First-principles data

With r2SCAN, we obtain for Ga3 Hf5 Si1 in P6_3/mcm a net spin moment of 0.0 μB per atom.
With RPBE, we obtain for Al2 Pd1 Y1(010) in Cmcm a ΔE_N (RPBE) of -1.57 eV.
Calculations on MgO: MgO with 1 C and 2 O added, and 2 Mg removed, in charge state −2, structure f7ca1a with our DFT code (PBEsol) yield an energy relative to the starting structure of -0.77 eV.
Calculations on KVO2(OH)2 in Fdd2 with HSE06 yield an enthalpy of formation of -1.9 eV per atom.
With r2SCAN, we obtain for Al4 Cu2 Ni1 in R-3m an enthalpy of formation of -0.3 eV per atom.
Calculations on the hydrogen interstitial in Pd1 Y1 in Cmcm with LDA yield a H binding energy (one added atom) of 0.57 eV, a volume occupied by a single inserted H atom of 0.6 Å³ and a total magnetic moment of the cell with one extra H atom relative to the pristine cell of 0.00 Bohr magnetons.
Calculations on As1 Ba1 Ni1 in P2_1/c with r2SCAN yield a net spin moment of 0.0 μB per atom.
Calculations on As1 Ba1 Li1 in P-6m2 with r²SCAN+rVV10 yield an atomic volume of 27 Å3/atom.
Calculations on A15 Mo3Ge(110) in Pm-3n with r2SCAN yield a work function Φ of 4.6 eV.
Calculations on ZrO2: monoclinic ZrO2 with 1 Nb added, and 2 O and 1 Zr removed, in charge state +2, structure af058a with our DFT code (PBEsol) yield an energy relative to the starting structure of -0.42 eV.
With r²SCAN+rVV10, we obtain for LuHfPt2 in Pmmn an atomic volume of 19 Å3/atom.
Experiment gives Fe3 Ge1 Te2 (P63/mmc) a density of 7.3 g/cm³ (hexagonal, calculated from X-ray cell). Calculations on Fe3 Ge1 Te2 in P6_3/mmc with r²SCAN+rVV10 yield a ρ of 7.05 g/cc, a signed distance to the hull of all other phases (positive above) of 16 meV per atom, a cohesion energy of 4.05 eV per atom and a total DOS at the Fermi energy of 0.38 per eV per atom.
Calculations on Br3 Li1 Pb1 in Cmcm with r2SCAN yield a ρ of 5.65 g/cc, a signed distance to the hull of all other phases (positive above) of 1 meV per atom and a cohesion energy of 3.01 eV per atom.
With vdW-DF-cx, we obtain for F6 I1 Tl1 in R-3 an atomic volume of 18 Å3/atom.
With r²SCAN+D4, we obtain for sulvanite-type Cu3TaTe4(100) (another cut) (remark: may be polar) a γ_surf of 0.6 J/m².
Calculations on La1 Sn1 in Cmcm with PBE yield a ρ of 6.61 g/cc, a signed distance to the hull of all other phases (positive above) of -27 meV per atom, a cohesion energy of 4.51 eV per atom and a total DOS at the Fermi energy of 0.81 per eV per atom.
Calculations on La2Pt2In in P4/mbm with r2SCAN yield an enthalpy of formation of -1.2 eV per atom.
Calculations on B19 VPt(001) with r²SCAN+rVV10 yield a γ_surf of 2.5 J/m².
In experiments on O5 Ta1 V1 (Pnma), the volume is 16.19 Å³/atom (diffraction). Calculations on O5 Ta1 V1 in P4/nmm with r2SCAN yield an atomic volume of 13 Å3/atom.
With HSE06 defect energies with mass action, we obtain for WSe2 with 30% WS2, doped with 10^20.68 cm⁻³ Nb, grown at 950 °C with anion share 0.7 a log10 p (cm^-3) of 20.68, a solid solubility as log10(atoms/cm³) of 20.80 and a supersaturation expressed as a chemical potential difference of -0.0772 eV.
With r2SCAN, we obtain for SmRh2B2C in P4/mmm a ρ of 8.59 g/cc and a total DOS at the Fermi energy of 0.322 per eV per atom.
With r2SCAN, we obtain for Ru2 Sc1 Y2 in I4/mmm a ρ of 6.62 g/cc, a signed distance to the hull of all other phases (positive above) of 27 meV per atom, a cohesion energy of 5.36 eV per atom and a total DOS at the Fermi energy of 0.51 per eV per atom.
With r2SCAN, we obtain for Pt2Mo-type MoNi2(011) (no spin) a work function Φ of 5.1 eV.
Calculations on Be1 S7 W2(100) in C2 with r²SCAN+rVV10 yield a γ_surf of 0.3 J/m².
Calculations on Cs1 Li1 O4 W1 in Cc with r2SCAN yield a stabilisation energy of the self-trapped hole relative to the delocalised hole of 0.69 eV and a self-trapped hole (STH) level above E_v of 1.69 eV.
Calculations on Ir3 Pt1(0001) in R-3m with learned potential, on a structure that it relaxed and DFT didn't yield a MLIP adsorption energy E_ads of N at the MLIP-relaxed geometry of 0.22 eV, a MLIP adsorption energy E_ads of O at the MLIP-relaxed geometry of 0.97 eV and an adsorption energy of N relative to that of O from a machine-learned potential (structures relaxed with the same potential) of -0.75 eV.
Calculations on Mg1 S2 Tl2 in Ibam with r²SCAN+rVV10 yield a net spin moment of 0.0 μB per atom.
Calculations on Ac1 N1 in Fm-3m with r²SCAN+rVV10 yield a calculated bandgap of 0.0 eV.
With the study of a defect (r²SCAN, against HSE06's band edges, with one trapped carrier's self-interaction removed), we obtain for the hydrogen interstitial in Ca2 Sb2 Sr1 in Pnma an energy of formation of the defect with the Fermi energy at the gap centre, in the growth limit that favours it of 0.30 eV.
Calculations on 20% MoS2-alloyed WS2:Nb (N_Nb = 10^20.6 cm⁻³, T_growth = 1000 °C, anion share = 0.75) with VASP (PBEsol with hybrid band edges) yield a log10 p (cm^-3) of 20.60, an acceptor energy level of 0.185 eV and a supersaturation expressed as a chemical potential difference of 0.146 eV.
Calculations on B2 C1 Ni2 Sr1 in I4/mmm with r2SCAN yield an enthalpy of formation of -0.3 eV per atom.
Calculations on Ge1 Pt2(111) in Pnma with r2SCAN yield a γ_surf of 1.2 J/m².